First-principles data

* TaWRu6 (space group P4/mmm): r2SCAN+SOC density of states N(E) averaged over approximately EF ± 0.2 eV 1.018 states/eV per atom
* Au2CdGeTe4 (space group I-4): r2SCAN D_calc 7.154 g cm⁻³, average nearest-neighbor distance 2.698 Å, lattice parameter along the a axis 6.325 Å, unit-cell edge length c 12.64 Å, mean Au–neighbor distance (4 nearest neighbors) 2.735 Å
* scheelite zirconium germanate, biaxially strained by +1.6% in the (100) plane: PBEsol (remark: without LO-TO splitting) highest-frequency Γ mode without LO–TO splitting 753 1/cm [lab value: unstrained ZrGeO4 (I41/a): highest zone-centre phonon = 802 cm⁻¹ (powder, Raman spectroscopy)]
* ZrWMo (space group No. 107): r2SCAN in-plane ρλ product 7.304 10⁻¹⁶ Ω m², c-axis resistivity scaling figure of merit (ρ0λ) 16.04 10⁻¹⁶ Ω m²
* Ni3Zn3Al (space group No. 166): HISS volume 13.0 Å³ per atom
* MoAlGe (space group P3212), on the lattice of MoSiGe: PBEsol (remark: without LO-TO splitting) highest-frequency Γ mode without LO–TO splitting 382 1/cm
* Pb3CdSe2Te2 (space group No. 160): HSE06 volume 39.5 Å³ per atom
* Mg3V2O8 (magnesium orthovanadate) (space group No. 64), biaxially strained by -0.5% in the (001) plane: GAM volume 11.4 Å³ per atom